Computed values

Crystal	Space group	System	Functional	Remark	Result	measured
GeBiSbTe₄	-	2D form	SCAN	doubtful	electron affinity χ 4.22 eV	-
PbSn₄	I4̄m2	(100) face, 7.0 Å slab	DFT (PBE)	doubtful: it includes the strain energy of another functional's geometry	surface energy σ 0.36 J/m²	-
FeNi₃I₄Br₄	-	2D form	DFT-LDA	-	magnetic moment 0.79 Bohr magnetons per atom	-
BaSrO₂	P4/mmm	(110) face, 10.7 Å slab	PBE0@PBE	-	ionisation energy 4.62 eV	-
Hf₂TaNbC₄	C2/m	neutral hafnium vacancy defect (site 3 of 3), 32-atom simulation cell	r2SCAN meta-GGA	-	N(E) within ~0.4 eV of E_F 0.209 states/eV per atom	-
InGaS₂	R3m	2D form, number of layers: 2	DFT-LDA	-	hole effective mass (harmonic mean over directions) 3.261 m_0	-
TaNbC	P3m1	(112̄0) face, 9.3 Å slab	DFT (PBEsol)	-	surface energy σ 3.55 J/m²	-
Zn₅S₄Se	Cm	-	DFT (PBEsol)	without LO-TO splitting	highest Γ-point phonon frequency 333 cm^-1	-
RuNiSnSi	Pmn2₁	(100) face, 7.4 Å slab	r2SCAN meta-GGA	-	surface energy σ 1.79 J/m²	-
VSiC₂	R3m	(112̄0) face, 7.7 Å slab	DFT (PBEsol)	-	N(E) within ~0.2 eV of E_F 0.411 states/eV per atom	-
B20 MnSi	-	-	DFT (PBE)	-	N(E) within ~0.2 eV of E_F 0.618 states/eV per atom; spin polarisation near the Fermi level -49.70 %; maximum atom-resolved spin moment 1.011 Bohr magnetons	ordered moment 0.4 μB (cubic B20, for Mn, helimagnetic ordered state)
massicot (PbO)	-	2D form, number of layers: 3	r2SCAN+rVV10	-	electron affinity χ 2.37 eV	-
TiS	P6̄m2	-	DFT-LDA	doubtful	N(E) within ~0.2 eV of E_F 0.201 states/eV per atom	-
SnGeSb4Te8	P2/m	sheet, 2 layers	rev-vdW-DF2	-	electron affinity χ 4.45 eV	-
CrSb₂	Pnnm	(001) face, 4.7 Å slab	DFT (PBEsol)	not the ground state	N(E) within ~0.2 eV of E_F 0.507 states/eV per atom; spin polarisation near the Fermi level 47.30 %; maximum atom-resolved spin moment 3.448 Bohr magnetons	-
Ge₂BiSbS₅	Cm	-	r2SCAN meta-GGA	-	average distance from Bi to its 6 nearest neighbors 2.816 Å; average distance from Sb to its 6 nearest neighbors 2.807 Å	-
rhombohedral Sb₂Se₃	-	2D form, number of layers: 3	PBE+D3(BJ)	-	cleavage energy E_cl 0.43 J/m²	-
LiBeIrCu	F4̄3m	-	SevenNet-l3i5 (machine-learned potential)	-	lowest zone-center optical phonon frequency (negative if imaginary) 151.0 cm^-1	-
Al₄TeSeS₂	P3m1	-	PBE+D3(BJ)	-	computed largest spacing between adjacent energy levels near the Fermi level 0.318 eV; computed HOMO-LUMO gap 0.318 eV	-
Sn₂PtS₃Se₃	-	neutral sulfur vacancy defect (site 1 of 3) in a sheet, 27-atom simulation cell	DFT (PBE)	doubtful	electron affinity χ 5.13 eV	-
Al₂NP	P3m1	germanium atom occupying a phosphorus lattice site, 1 of 9 replaced	SCAN	doubtful: the moment doesn't fit the electron count, so bands are partly filled on this k-mesh	net magnetic moment of the simulation cell (spin only) 0.630 Bohr magnetons; maximum atom-resolved spin moment 0.135 Bohr magnetons	-
Al₇As₄Sb₃	R3m	-	LAK	-	computed largest spacing between adjacent energy levels near the Fermi level 1.096 eV; computed HOMO-LUMO gap 1.096 eV	Al7As4Sb3 (alloy, F-43m): band gap 1.64 eV (film, photocurrent spectrum)
Ni₃AuIn₂	I4mm	-	MACE-MPA-0 (machine-learned potential)	-	compression modulus 94 GPa	-
MgCdCl2Br2	Cm	sheet, 2 layers	HSE06 hybrid DFT	doubtful	ionisation energy 8.08 eV	-
K2O6BrCl	R3m	Se substituting for Cl, 1 in 4	r2SCAN+rVV10	-	ΔE_sub -1.57 eV	-
Ge₂STe	Cm	(010) face, 8.1 Å slab	DFT (PBE)	-	ionisation energy 4.94 eV	-
MoSeTe	R3m	sheet, 4 layers	DFT-LDA	-	cleavage energy E_cl 0.37 J/m²	-
rock-salt ZnO	Fm3̄m	(001) face, 6.4 Å slab	HSE06@PBE	-	ionisation energy 6.44 eV	ZnO (P63mc): ionisation energy 8 eV (approximate)
La₂ScTiO₆	I4/m	-	HSE06 hybrid DFT	-	computed energy band gap 0.00 eV	-
InAl₂P₂As	P3m1	(112̄0) face, 8.0 Å slab	HSEsol	-	computed energy band gap 1.92 eV	-
CaZn₂Sb₂	P3̄m1	-	DFT (PBE)	-	average volume per atom 26.2 Å3/atom	volume 25.50 Å³/atom (diffraction)
LaGd₃Pt₄Bi₄	P4̄3m	-	PW91+U	doubtful: it includes the strain energy of another functional's geometry	mixing energy relative to GdPtBi and LaPtBi in the F4̄3m structure 4.252 meV atom⁻¹	-